DFT results

SnCaO2 (P4mm) | rev-vdW-DF2 | V/N: 17.5 A^3/atom
boron nitride (Fmm2) | rVV10 | V/N: 9.1 A^3/atom; vs experiment: BN (F-43m): volume 5.91 Å³/atom (diffraction)
Ni3CoSi8 (C2/m), -2% (100) biaxial strain | CHGNet 0.3.0 (machine-learned potential) | V/N: 12.9 A^3/atom
hcp Zn (P63/mmc) | vdW-DF-cx | V/N: 13.8 A^3/atom; vs experiment: volume 15.21 Å³/atom (diffraction)
GeSi3O8 (C2) | DFT (r2SCAN) | V/N: 14.4 A^3/atom
Nb2TiHfN4 (P2/m), uniaxially strained by -0.5% along [001] | LAK | V/N: 10.9 A^3/atom
Ba2ScTaO6 (Pmm2), -1% biaxial strain in the (010) plane | DFT (PBEsol) | V/N: 13.6 A^3/atom
NbMo2TiO8 (C2/m) | DFT (PBE) (remark: not the ground state) | V/N: 11.4 A^3/atom
CoZnGeO4 (Pnma) | PBE+U | V/N: 11.5 A^3/atom
TaTiO4 (R-3m) | DFT (PBE) | V/N: 10.1 A^3/atom
ScYB2N4 (P2/m) | PET-OMat-S (machine-learned potential) | V/N: 10.2 A^3/atom
AlFeBi2O6 (R3), -0.75% (0001) biaxial strain | DFT (PBE) | V/N: 12.1 A^3/atom
W2SSe3 (P-3m1) | GFN1-xTB (tight binding) | V/N: 18.4 A^3/atom
rocksalt magnesium selenide (Fm-3m) | DFT (PBEsol) | V/N: 20.2 A^3/atom
PtCu3 (Pm-3m) | DFT (LDA) | V/N: 11.9 A^3/atom
Nb3Sb (Pm-3n) | SevenNet-l3i5 (machine-learned potential) | V/N: 18.7 A^3/atom; vs experiment: volume 18.24 Å³/atom (diffraction)